{"compound": "lanthanum aluminum oxide LaAlO3", "space_group": "I4/mcm", "system": "uniaxial strain ε = +1% along [001]", "method": "PBE0@PBE", "calculated E_gap [eV]": 5.80, "experiment": "unstrained LaAlO3 (perovskite, R-3c): band gap 5.6 eV"}
{"compound": "GeSi3O8", "space_group": "Pmmm", "system": "-0.5% uniaxial strain along [001]", "method": "SCAN", "calculated E_gap [eV]": 4.71}
{"compound": "Fe3Si", "space_group": "Pm-3m", "system": "on the lattice of Fe3Ge", "method": "DFT-PBEsol", "calculated E_gap [eV]": 0.00, "experiment": "unstrained Fe3Si (Fm-3m): band gap 0 eV (metallic, no gap)"}
{"compound": "PbSnO3", "space_group": "Pm-3m", "system": "on the lattice of BaSnO3", "method": "HSE06@PBE", "calculated E_gap [eV]": 2.11, "experiment": "unstrained PbSnO3 (Fd-3m): band gap 2.8 eV (powder, UV-vis diffuse reflectance)"}
{"compound": "rock-salt AgCl", "space_group": "Fm-3m", "method": "WC", "calculated E_gap [eV]": 0.73, "experiment": "band gap 3.2 eV (rock-salt, 300 K, indirect)"}
{"compound": "F2H2LiLu", "space_group": "R3m", "method": "PBE+D3(BJ)", "calculated E_gap [eV]": 3.97}
{"compound": "hafnium zirconium titanium nitride HfZr2TiN4", "space_group": "Pmm2", "system": "(001) biaxial strain, ε = -1.5%", "method": "DFT-r2SCAN", "calculated E_gap [eV]": 0.00}
{"compound": "ScSbSe3", "space_group": "Cm", "system": "at 1 GPa", "method": "mBJ", "calculated E_gap [eV]": 0.55}
{"compound": "lanthanum gold oxide LaAuO2", "space_group": "R-3m", "system": "at 10 gigapascals", "method": "DFT-PBEsol", "calculated E_gap [eV]": 2.32}
{"compound": "Br3Cs2I3Zr", "space_group": "R3m", "method": "HSE06@PBE", "calculated E_gap [eV]": 3.26}
{"compound": "tin germanide SnGe7", "space_group": "Cm", "method": "GFN1-xTB (tight binding)", "calculated E_gap [eV]": 0.00, "experiment": "SnGe7 (alloy, Fd-3m): band gap 0.46 eV (film, 295 K, photoluminescence peak)"}
{"compound": "CoRh", "space_group": "P-6m2", "system": "on the lattice of CoFe", "method": "DFT-PBE", "calculated E_gap [eV]": 0.00}
{"compound": "Mg2STe", "space_group": "R3m", "method": "PBE0@PBE", "calculated E_gap [eV]": 2.93}
{"compound": "In4SSe3", "space_group": "P3m1", "method": "DFT-PBE", "calculated E_gap [eV]": 0.45}
{"compound": "AsAu2Na4Sb", "space_group": "Amm2", "system": "(100) biaxial strain, ε = +0.75%", "method": "HSE06@PBE", "calculated E_gap [eV]": 0.75}
{"compound": "Zr3WN4", "space_group": "P-6m2", "method": "DFT-PBE", "calculated E_gap [eV]": 0.00}
{"compound": "1T-Se2Ta", "space_group": "P-3m1", "system": "(0001) biaxial strain, ε = -1%", "method": "DFT (LDA)", "calculated E_gap [eV]": 0.00, "experiment": "unstrained Se2Ta (2H, P63/mmc): band gap 0 eV (a metal, no gap)"}
{"compound": "As2Ga2InSb", "space_group": "P3m1", "method": "DFT (LDA)", "calculated E_gap [eV]": 0.00}
{"compound": "aluminum hydride AlH3", "space_group": "R-3c", "system": "at 1.5 gigapascals", "method": "DFT-r2SCAN", "calculated E_gap [eV]": 3.33, "experiment": "AlH3 (R-3c) at ambient pressure: optical gap 3.72 eV (powder, UV-vis diffuse reflectance absorption edge)"}
{"compound": "GeN4Si2", "space_group": "P21/m", "system": "(100) biaxial strain, ε = +2.4%", "method": "DFT (LDA)", "calculated E_gap [eV]": 3.22}
{"compound": "Ti5Sn3", "space_group": "P63/mcm", "method": "DFT-PBEsol", "calculated E_gap [eV]": 0.00}
{"compound": "Ge3Si2Sn", "space_group": "I-4m2", "system": "(001) biaxial strain, ε = -1.5%", "method": "PBE0", "remark": "doubtful: the step to a band edge, which was taken from another method's bands, may not hold here", "calculated E_gap [eV]": 1.37}
{"compound": "Li2O6SbTa", "space_group": "R3", "method": "AM05", "calculated E_gap [eV]": 3.27}
{"compound": "ScBa2NbO6", "space_group": "P4/mmm", "system": "-0.8% biaxial strain in the (001) plane", "method": "DFT-PBE", "calculated E_gap [eV]": 0.40}